First-principles data

PET-OMAD-S (machine-learned potential) predicts that ε-FeSi (pressurized to 8 GPa) has a volume of 10 Å³ per atom.

PET-OMat-S (machine-learned potential) predicts that tetragonal Pb₂SSe₃Sn₂ [I4/mmm] (pressurized to 1 GPa) has a volume of 28 Å³ per atom.

Measurements on Ga3Zr (I4/mmm) find a volume of 17.21 Å³/atom (diffraction). GGA-PBE gives tetragonal Ga₃Zr [I4/mmm] a volume of 18 Å³ per atom.

GGA-PBE gives orthorhombic MgO₄Zn₃ [Pmm2] (under biaxial strain of +0.75% in the (001) plane) a volume of 12 Å³ per atom.

In experiments on unstrained GaS (P63/mmc), the volume is 21.57 Å³/atom (diffraction). SevenNet-0+D3(BJ) (machine-learned potential) gives rhombohedral GaS [R3̄m] (under biaxial strain of +2.4% in the (0001) plane) a volume of 23 Å³ per atom.

GGA-PBE predicts that monoclinic AlB₄GaMn₄ [C2/m] has a volume of 9 Å³ per atom.

r²SCAN gives InB4Sb5 [R3m] a volume of 22 Å³ per atom.

PET-MAD-S 1.6 (machine-learned potential) predicts that rhombohedral Al₂InN₅Sc₂ [R3̄m] (under biaxial strain of -2.4% in the (112̄0) plane) has a volume of 10 Å³ per atom.